Calculated properties

wurtzite gallium arsenide by PW91 → computed smallest direct gap 0.391 eV; vs experiment: GaAs (F-43m): band gap = 1.4 eV (300 K)
HfS2, sheet, +2% uniaxial strain along a shortest lattice vector by DFT-PBEsol → VBM depth below vacuum 6.29 eV
Pb3HfTi2O9 (Cmmm), external pressure of 4 GPa by BLYP (remark: doubtful) → average electron effective mass 0.78 mₑ
Heusler MnNi2Ge (Fm-3m), external pressure of 7.5 GPa by DFT (LDA) → DOS near EF (about ±0.2 eV) 0.667 states/eV per atom, avg. Fermi velocity vF 3.850 10⁵ m/s, spin polarisation near the Fermi level -26.03 %, highest spin magnetic moment among all atomic sites 3.006 μ_B
CuZnPb2O6 (R3) by DFT-r2SCAN (remark: doubtful: it includes the strain energy of another functional's geometry) → formation enthalpy -1.07 eV/atom
KBiSn2O6 (C2/m) by DFT-PBE → formation enthalpy -1.41 eV/atom
ordered Hf0.5Zr0.5Si2 (Pmma) by DFT-PBE → average volume per atom 16.6 Å³ per atom
SnGe5Se2Te4 (Cm), +2% uniaxial strain along [001] by DFT-PBE → distance from tin to the furthest atom in its first coordination sphere 3.341 Å, mean transverse normal strain -0.063 %
WMoN2 (Pmm2), -1% uniaxial strain along [100] by DFT-r2SCAN → avg. Fermi velocity vF 5.514 10⁵ m/s, elastic strain energy 2.139 meV/atom, uniaxial tensile stress (negative in compression) -6.265 GPa
Zn4TeSe2S (P-42m) by Stillinger-Weber (force field) (remark: without LO-TO splitting) → highest phonon wavenumber at q = 0 (without LO–TO splitting) 412 1/cm
B27 iron monoboride by SevenNet-l3i5 (machine-learned potential) → average volume per atom 8.0 Å³ per atom; vs experiment: volume = 8.23 Å³/atom (300 K, diffraction)
Na3Ag2Cl5 (C2/m) by DFT-r2SCAN (remark: doubtful: it includes the strain energy of another functional's geometry) → formation enthalpy -1.50 eV/atom
ordered In0.75Al0.25Sb (R3m), +4.5% equibiaxial strain in (0001) by PET-OMat-S (machine-learned potential) → elastic strain energy 34.34 meV/atom, average in-plane stress (σxx + σyy)/2 (tensile > 0) 3.255 GPa
Ca2AsCl (P3m1) by PBE+D3 → bulk modulus B 36 GPa
rutile titanium dioxide (P4_2/mnm), +2.25% shear deformation between [100] and [001] by DFT (LDA) (remark: doubtful) → average electron effective mass 0.77 mₑ; vs experiment: unstrained TiO2 (anatase, I41/amd): electron mass = 1 m_e (approximate)
AlBN2 (Amm2), external pressure of 1 GPa by DFT-r2SCAN → average electron effective mass 0.45 mₑ